Calculated properties

Experimentally, TiRh (phase not stated) has a band gap of 0 eV (a metal, no gap). With LDA+SOC, we obtain for TiRh (P4/mmm) a calculated energy gap of 0.0 eV.
Calculations on K2ZnF2Cl2 (#139) with vdW-DF2 yield a volume per atom of 25 A^3/atom.
In experiments on unstrained CrN (Fm-3m), the ordered moment is 2.4 μB (for Cr, in the orthorhombic phase below the Néel point, by neutron diffraction). Calculations on CrN (Fm-3m) (on the lattice of NbN) with LAK yield an electronic DOS in a window of about ±0.2 eV centered on the Fermi energy of 0.047 states/eV per atom, a spin polarization near the Fermi level of 90.46 % and a largest atomic spin magnetic moment of 2.976 μB.
With PBE, we obtain for Ge2Si (I4/mmm) an electronic DOS in a window of about ±0.2 eV centered on the Fermi energy of 0.440 states/eV per atom, an average vF of 11.12 10⁵ m/s and a relative total energy (Imm2 phase taken as zero) of 385.4 meV per atom.
With PBE0, we obtain for In4TeSeS2 (#156) a calculated minimum direct energy gap of 1.470 eV.
With HSE06, we obtain for ZnCd3S4 (Cm) (P1 order with 46% unlike pairs) (remark: doubtful: it includes the strain energy of another functional's geometry) a total energy with respect to the Cm-ordered phase of -6.231 meV per atom.
With MACE-MPA-0 (machine-learned potential), we obtain for KVSe2 (#15) (remark: doubtful: it relaxed to a cell whose proportions differ from the given one's by over 8%) a ΔEf of -0.9 eV/atom.
With PBEsol, we obtain for KYIrO4 (#107) a ΔEf of -1.8 eV/atom.
Experimentally, unstrained GaAs (F-43m) has a volume of 22.59 Å³/atom (diffraction). With r²SCAN, we obtain for zinc-blende GaAs (F-43m) (+3% biaxial strain in the (001) plane) a volume per atom of 24 A^3/atom.
Calculations on Zn2SeTe (P3m1) with PBE yield a bulk modulus B0 of 48 GPa.
With PBE, we obtain for Ge3Hf3N8 (P-6) (at 10 GPa) a calculated energy gap of 1.1 eV.
With PBE+D3(BJ), we obtain for Mo2S3Se (Imm2) (+3% biaxial strain in the (001) plane) a strain energy per atom of 12.11 meV per atom and an average in-plane stress (tensile positive) of 3.526 GPa.
With PBE, we obtain for ordered Sc0.5Ga0.5N (#160) a volume per atom of 13 A^3/atom.
With LDA, we obtain for a nanosheet of ordered W0.5Mo0.5S2 (biaxial in-plane strain ε = +4%) a strain energy per atom of 47.00 meV per atom and a mean in-plane 2D stress (positive = tensile) of 6.382 N/m.
With HSE06, we obtain for K2OsCl5Br (#107) a largest atomic spin magnetic moment of 1.577 μB.
With PBEsol, we obtain for a nanosheet of HfS2 a lowest q = 0 optical phonon frequency ν_opt (minus sign if imaginary) of 156.1 1/cm.
With LDA, we obtain for ε-Fe2N-type W2C ((10-10) in-plane biaxial strain of +2.4%) an electronic DOS in a window of about ±0.2 eV centered on the Fermi energy of 0.617 states/eV per atom.
Calculations on SiO2 (#46) ((001) biaxial strain, ε∥ = +2%, ε⊥ = 0) with WC (remark: doubtful) yield a hole effective mass (harmonic mean over directions) of 4.180 m_e.
With GFN1-xTB (tight binding), we obtain for fluorite-type CoSi2 ((001) in-plane biaxial strain of -1%) (remark: without LO-TO splitting) an ω_max(Γ) of 346 1/cm.
Experiment gives unstrained KMgF3 (perovskite, Pm-3m) a density of 3.15 g/cm³. With PBE, we obtain for KMgF3 fluoroperovskite ((110) in-plane biaxial strain of -1%) a ρ of 3.061 g/cm³, an average nearest-neighbor distance of 2.175 Å, a min. Mg–1NN distance of 2.003 Å, a d_max from Mg to its first coordination shell of 2.019 Å and a strain along the (110) plane normal of 0.618 %.
Calculations on orthorhombic NaH2N with mBJ yield an electron band mass of 0.62 m_e.
Calculations on ordered Sn0.125Si0.375Ge0.5 (#38) ((010) in-plane biaxial strain of -1%) with PBE yield a length of lattice vector a of 4.023 Å, a unit cell dimension b of 8.187 Å, a unit-cell parameter c of 11.40 Å, a ρ of 4.364 g/cm³, an average nearest-neighbor distance of 2.443 Å and a min. Ge–1NN distance of 2.398 Å.
With HSE06, we obtain for ordered Sn0.5Ge0.5C7 (#115) ((001) in-plane biaxial strain of -0.5%) a calculated energy gap of 2.7 eV.
With PBEsol, we obtain for ordered Ge0.75Si0.25 (#160) ((10-10) in-plane biaxial strain of -3%) a lowest q = 0 optical phonon frequency ν_opt (minus sign if imaginary) of 49.44 1/cm.
Calculations on a nanosheet of InSe with PBE0@PBE yield an ionization potential (IP) of 6.1 eV.
With PET-MAD-S 1.6 (machine-learned potential), we obtain for Li4InGe (#187) an isotropic shear modulus μ (Hill approximation) of 14.01 GPa, an aggregate Young's modulus Y (VRH) of 36.61 GPa, an elastic stiffness c11 of 71.94 GPa, an elastic stiffness c12 of 21.85 GPa, an elastic stiffness c13 of 3.49 GPa and an elastic stiffness c33 of 82.65 GPa.
Calculations on LuCoTeSe (#156) (in the unit cell of ScCoTeSe) with PBEsol yield an electronic DOS in a window of about ±0.2 eV centered on the Fermi energy of 0.754 states/eV per atom and an average vF of 3.267 10⁵ m/s.
Calculations on Co2AgPd (#187) (uniaxial [1-100] strain of -0.8%) with PBE yield an average Poisson strain of 0.256 %.
With r²SCAN, we obtain for W3Re (#71) (uniaxial [010] strain of +1.6%) an electronic DOS in a window of about ±0.2 eV centered on the Fermi energy of 0.590 states/eV per atom, an average vF of 6.436 10⁵ m/s, a strain energy per atom of 5.262 meV per atom and a uniaxial stress (+ tensile, − compressive) of 6.714 GPa.
Experimentally, TiC (Fm-3m) has a Poisson's ratio of 0.19 (face centered cubic), a longitudinal speed of sound of 10.12 km/s (ceramic, ultrasonic pulse-echo), a transverse speed of sound of 6.1 km/s (ceramic, 96% dense, pulse-echo ultrasonic) and a Debye temperature of 940 K (from elastic constants, per gram-atom basis, average or preferred value). Calculations on rock-salt TiC (#225) with PBE yield a VRH Poisson's ratio of 0.213, a vL (polycrystal) of 10.06 km s⁻¹, a transverse wave speed cT in a polycrystalline solid of 6.077 km s⁻¹ and a θD from elastic constants of 922.6 K.
Calculations on In2GaN3 (#6) (uniaxial [010] strain of +2.4%) with GFN1-xTB (tight binding) yield a volume per atom of 16 A^3/atom.
Calculations on RuTeSe (Pmn21) with HSE06 yield a calculated energy gap of 1.2 eV.